Li2PaPuCl8 (P-1) | r2SCAN+U | volume: 28.9 Å^3/atom
WPdPt4 (Pmmm) | r2SCAN | volume: 15.2 Å^3/atom
LaIr2Al3 (P6/mmm) | r2SCAN | volume: 18.1 Å^3/atom
La12Ru3In2 (I4/mmm) | r2SCAN | volume: 31.8 Å^3/atom
FrHg3Cl7 (C2/m) | r2SCAN+rVV10 | volume: 28.1 Å^3/atom
CaMg6Zn2 (P4/mmm) | r2SCAN | volume: 22.5 Å^3/atom
Rb4BeO3 (P-1) | r2SCAN | volume: 20.3 Å^3/atom
Yb4Zr3O12 (P1) | r2SCAN | volume: 12.7 Å^3/atom
Y2MnNi4P3 (P-4m2) | r2SCAN | volume: 14.4 Å^3/atom
MnPd14Au (P4/mmm) | r2SCAN | volume: 15.1 Å^3/atom
Zr10CoBi6 (P-31m) | r2SCAN | volume: 22.9 Å^3/atom
C8H7N3O3 (Cc) | r2SCAN+rVV10 | volume: 9.7 Å^3/atom; vs measured: volume 10.13 Å³/atom (120 K, diffraction)
Sr2Au2Al3 (C2/m) | r2SCAN | volume: 23.4 Å^3/atom
Ti4IrZn (P4/mmm) | r2SCAN | volume: 15.7 Å^3/atom
Sc3Rh4Al (R-3m) | r2SCAN | volume: 15.7 Å^3/atom
RbPaTe3 (P63/mmc) | r2SCAN+rVV10 | volume: 41.0 Å^3/atom
CrNb2O6 (C2/m) | r2SCAN+U | volume: 12.5 Å^3/atom
Co4PdIn5 (P4/mmm) | r2SCAN | volume: 15.7 Å^3/atom
Zr3NbFe8 (R3m) | r2SCAN | volume: 14.6 Å^3/atom
ReSbO2F8 (P21/c) | r2SCAN+rVV10 | volume: 13.3 Å^3/atom
BaAgSb (P-6m2) | r2SCAN+rVV10 | volume: 31.4 Å^3/atom; vs measured: BaAgSb (P63/mmc): volume 30.99 Å³/atom (diffraction)
CaY2ScBi4 (P2/m) | r2SCAN+rVV10 | volume: 30.5 Å^3/atom
Dy6Ni2Sn (Immm) | r2SCAN | volume: 25.2 Å^3/atom
KHgAsSe3 (P21/m) | r2SCAN+rVV10 | volume: 26.9 Å^3/atom
NbVAl (Imma) | r2SCAN | volume: 15.7 Å^3/atom
CaLaPt2Zn4 (Amm2) | r2SCAN | volume: 19.5 Å^3/atom
Pd2PoO4 (I41/a) | r2SCAN | volume: 12.2 Å^3/atom
Ba2Sb4SiS10 (P42/mbc) | r2SCAN+rVV10 | volume: 25.6 Å^3/atom
Zr3IrAu2Zn3 (P-62m) | r2SCAN | volume: 17.6 Å^3/atom
Na3Ta2NbN6 (C2/m) | r2SCAN | volume: 11.9 Å^3/atom
Tl3Ce3PuS8 (R-3m) | r2SCAN+rVV10 | volume: 29.1 Å^3/atom
AcRhTeO6 (P312) | r2SCAN | volume: 14.4 Å^3/atom